First-principles data

We ran DFT-PBEsol on the (11-20) surface of Sn2CGe [R3m] (5.9 Å film) and found that its ionization potential is 4.38 eV. We ran DFT-PBE on the (001) facet of Ni-Fe compound NiFe [P2/m, monoclinic] (22.6 Å thick layer) and found that its work function is 4.85 eV. When a neutral Li interstitial in CdCaO2 [P-4m2] (32-atom cell, from the pure elements) is calculated with revTPSS (remark: doubtful: it includes the strain energy of another functional's geometry), the defect formation energy is -1.33 eV. When a N_O center (next to 4 Be) in Be3CuO4 (beryllium copper oxide) [Amm2, orthorhombic] (substituted fraction x = 1/16) is calculated with DFT-PBEsol (remark: doubtful: it includes the strain energy of another functional's geometry), the substitution energy is 5.11 eV. We ran DFT-PBE on the (010) surface of YSc4N5 [Immm] (6.9 Å film) and found that its electron affinity is 3.20 eV. When In2SiGeO7 [Cm] is calculated with DFT-PBEsol, the energy of formation is -2.03 eV per atom. We ran PET-MAD-S 1.6 (machine-learned potential) on the Ag-Au-In compound AgAu4In5 [Pm, monoclinic] and found that its energy of formation is -0.17 eV per atom. We ran HSE06@PBE on the (11-20) facet of ordered CdS0.5Se0.5 [R3m, rhombohedral] (4.3 Å thick layer) and found that its calculated smallest direct gap is 2.806 eV. We ran DFT-PBEsol on the (010) facet of ordered GeS0.2Se0.4Te0.4 [Cm, monoclinic] (6.0 Å thick layer) (remark: doubtful: the cell's symmetry or starting geometry may have kept it from a lower structure) and found that its ionization potential is 4.83 eV. When the (010) facet of cotunnite-type barium hydride (4.1 Å thick layer) is calculated with DFT (r2SCAN), the surface energy is 0.46 J/m². When MgHfTiO5 (magnesium hafnium titanium oxide) [Amm2, orthorhombic] is calculated with MACE-MPA-0 (machine-learned potential), the volume is 12.6 Å³ per atom. When the La-Ni-In compound La2Ni2In [P4/mbm, tetragonal] is calculated with DFT-PBEsol, the density of states within about 0.4 eV of the Fermi level is 0.718 states/eV per atom. When the (11-20) facet of In2AlP2Sb [P-3m1, trigonal] (5.7 Å thick layer) is calculated with DFT (r2SCAN), the calculated band gap is 0.00 eV. We ran MACE-MPA-0+D3(BJ) (machine-learned potential) on Al2GaP2As [P3m1] and found that its volume is 21.0 Å³ per atom. When the Fe-Co-Ni compound Fe2CoNi [Imm2, orthorhombic] is calculated with MEAM (force field), the volume is 11.4 Å³ per atom. We ran DFT-PBE on a neutral V_O center (site 4 of 5) in B-type scandium oxide [C2/m, monoclinic] (supercell size: 30 atoms) and found that its mean outward shift of the defect site's first shell of neighbours is 0.051 Å and its largest shift of a host atom is 0.056 Å. We ran PET-OMat-S+D3(BJ) (machine-learned potential) on CdHgSb2S4Cl2 [Pmn21] and found that its highest zone-centre vibration of the computed cell is 335.1 cm⁻¹ and its energy of mixing from CdSbS2Cl and HgSbS2Cl in the Pnma structure is -0.157 meV/atom. We ran DFT (LDA) on a Br_Te center in ordered GaTe0.25Se0.25S0.5 [P3m1, trigonal] (substituted fraction x = 1/4) (remark: doubtful: it includes the strain energy of another functional's geometry) and found that its substitution energy is -0.38 eV. When a neutral Ge vacancy (site 1 of 2) in Ge5SiN8 [I-4] (28-atom cell, from the pure elements) is calculated with PET-OMat-S (machine-learned potential), the defect formation energy is 7.78 eV. We ran DFT-PBEsol on a (100)-oriented film of MgFeF4 (magnesium iron fluoride) (~10 Å slab cut parallel to {110} of the tetragonal parent structure, with Br occupying the outermost F sites) and found that its mean distance to the nearest neighbour is 2.070 Å, its height between the outermost atoms is 10.99 Å and its distance from a replaced site to the nearest atom of the rest of the film is 2.568 Å. We ran rVV10 on AuH4CoO4 [P-1, triclinic] and found that its energy of formation is -0.83 eV per atom. We ran r2SCAN+D3(BJ) on a free-standing 2D crystal of HfZrTiS6 (hafnium zirconium titanium sulfide) [R3, rhombohedral] (1-layer-thick film) and found that its energy of formation is -1.68 eV per atom. We ran DFT-PBEsol on N-phase sodium niobate and found that its density is 4.566 g/cm³, its mean distance to the nearest neighbour is 1.998 Å, its lattice constant a is 5.489 Å, its lattice constant c is 13.70 Å and its mean distance from Na to its 6 nearest neighbours is 2.479 Å. Measurements on it find a = 5.486, c = 13.73 Å (84 K, diffraction). Measurements on NaNbO3 (perovskite type) find a density of 4.556 g/cm³ (X-ray cell volume). We ran PET-OMAD-S (machine-learned potential) on scandium tantalate (ScTaO4) [Cmmm, orthorhombic] and found that its volume is 11.8 Å³ per atom. We ran DFT-PBEsol on a free-standing 2D crystal of titanium ditelluride (TiTe2) and found that its work function is 4.82 eV. We ran PET-MAD-S 1.6 (machine-learned potential) on a neutral Y vacancy (next to 12 Al and 4 Y) in LaY3Al8 [P-4m2] (24-atom cell, from the pure elements) and found that its defect formation energy is 2.46 eV. We ran DFT (r2SCAN) on a free-standing 2D crystal of Sn3S2Se4 [C2/m, monoclinic] (1-layer-thick film) and found that its electron affinity is 5.18 eV. We ran DFT (LDA) on a free-standing 2D crystal of hafnium ditelluride (HfTe2) [P-3m1, trigonal] (1-layer-thick film) and found that its density of states within about 0.2 eV of the Fermi level is 0.302 states/eV per atom. When the (0001) facet of α-quartz silica (7.4 Å thick layer) is calculated with SevenNet-0 (machine-learned potential), the surface energy is 2.21 J/m². In experiments on SiO2 (quartz, P3121), the mean surface energy is 0.78 J/m² (powder). When a sheet of InTe [P-6m2] (1 layer) is calculated with PBE+D3(BJ), the calculated band gap is 1.67 eV. In the lab, InTe (P63/mmc) shows a band gap of 1.8 eV (film, 2 layers, scanning tunnelling spectroscopy). We ran r2SCAN+D3(BJ) on a neutral V_Y center (site 2 of 2) in ordered YSc0.5Ga0.5N2 [R3m, rhombohedral] (32-atom cell, chemical potentials of the pure elements) (remark: doubtful: it includes the strain energy of another functional's geometry) and found that its defect formation energy is 9.11 eV. When a Cl_C center (next to 4 Hf and 2 Ta) in Hf4TaC5 (hafnium tantalum carbide) [I4/m, tetragonal] (5% Cl substitution) is calculated with DFT-PBEsol, the density of states within about 0.4 eV of the Fermi level is 0.190 states/eV per atom.